Simulation summary

1. TlInSe2 (space group I4/mcm): HSE06+D3 calculated electronic band gap 0.93 eV; vs experiment: band gap 1.2 eV (indirect)
2. sodium tetrafluoroborate (space group F-43m): DFT-PBE density 1.86 g/cc, cohesive energy of the solid 4.78 eV atom⁻¹; vs experiment: NaBF4 (phase not stated): density 2.47 g/cm³ (298 K, orthorhombic crystals)
3. MgAgAs-type LuPtSb: DFT-HSE06 calculated minimum direct energy gap 0.42 eV, density 11.93 g/cc
4. Na11Zr8Ti2S24 (space group C2/m): DFT-PBEsol mean atomic volume 21.0 Å³ per atom
5. Cs2KP (space group P63/mmc): DFT-r2SCAN electronic contribution to the dielectric constant from r2SCAN 6.60
6. Cs3Sc2Br9 (space group P-3m1): DFT-PBE mean atomic volume 36.9 Å³ per atom
7. Sr3NiScO6 (space group R-3c): DFT-r2SCAN E_f -2.82 eV atom⁻¹
8. LaO(O2) (space group Cmcm): DFT-r2SCAN net magnetization 0.25 μB/atom
9. LiScTe2 (space group P-3m1): r2SCAN+rVV10 density 4.97 g/cc, energy relative to competing phases -53 meV atom⁻¹
10. fergusonite LuNbO4 (space group C2/c): DFT-PBE net magnetization 0.00 μB/atom
11. TiNi3 (space group R-3m): DFT-PBE E_f -0.48 eV atom⁻¹; vs experiment: TiNi3 (D024, P63/mmc): formation enthalpy -140 kJ/mol
12. HfMn2Au (space group Fm-3m): DFT-r2SCAN net magnetization 1.56 μB/atom
13. KZnIr2O6 (space group P-31m): DFT-r2SCAN E_f -1.09 eV atom⁻¹
14. SrMnIrO6 (space group P312): DFT-r2SCAN density 5.98 g/cc, energy relative to competing phases -20 meV atom⁻¹, cohesive energy of the solid 5.04 eV atom⁻¹
15. KCaBr3 (space group Pnma): DFT-HSE06 calculated electronic band gap 5.98 eV
16. Ba2Mn2SnP4 (space group P-4m2): DFT-r2SCAN E_f -0.86 eV atom⁻¹
17. Ag8O7 (space group I-4m2): DFT-r2SCAN mean atomic volume 15.0 Å³ per atom
18. Rb2LiLaBr6 (space group Fm-3m): DFT-r2SCAN net magnetization 0.00 μB/atom
19. U3ZrN4Se2 (space group P-3m1): DFT-r2SCAN density 9.71 g/cc, energy relative to competing phases 25 meV atom⁻¹, cohesive energy of the solid 6.44 eV atom⁻¹, density of states at the Fermi level 0.50 per eV per atom
20. AlRuO4 (space group P21/c): r2SCAN+rVV10 density 5.46 g/cc, energy relative to competing phases 7 meV atom⁻¹, cohesive energy of the solid 5.67 eV atom⁻¹
21. NaMgVO4 (space group Pc): DFT-r2SCAN E_f -2.61 eV atom⁻¹
22. PtIBr (space group P-1): r2SCAN+rVV10 mean atomic volume 30.7 Å³ per atom
23. NaBi3O4I2 (space group Cmcm): DFT-PBE mean atomic volume 22.3 Å³ per atom
24. LaNiIn2 (space group Cmcm): DFT-r2SCAN E_f -0.52 eV atom⁻¹
25. NiMnCr2O6 (space group R3): DFT-r2SCAN E_f -2.08 eV atom⁻¹
26. UFe2C2 (space group P-3m1): DFT-r2SCAN largest site-resolved magnetic moment 2.21 μB, μ0M 0.00 T, magnitude of the spin polarisation of the Fermi-level density of states 0.0 %
27. CeIr2ZnSi (space group P4/nmm): DFT-PBE lowest energy among non-FM spin configurations, referenced to FM 1 meV per magnetic atom
28. MgZn2-type KPb2: DFT-PBE calculated electronic band gap 0.00 eV
29. La5Sn3 (space group P63/mcm): r2SCAN+rVV10 net magnetization 0.36 μB/atom
30. InGaS3 (space group Cmc21): DD-r2SCANH with spin-orbit coupling calculated electronic band gap 3.26 eV; vs experiment: InGaS3 (P61): band gap 2.73 eV (imaging spectroscopic ellipsometry)
31. SrLaMgRuO6 (space group R3): DFT-r2SCAN calculated minimum direct energy gap 1.29 eV
32. MnFeO3 (space group C2/m): DFT-r2SCAN density 4.76 g/cc, energy relative to competing phases 30 meV atom⁻¹, cohesive energy of the solid 5.13 eV atom⁻¹; vs experiment: MnFeO3 (bixbyite, Ia-3): density 4.945 g/cm³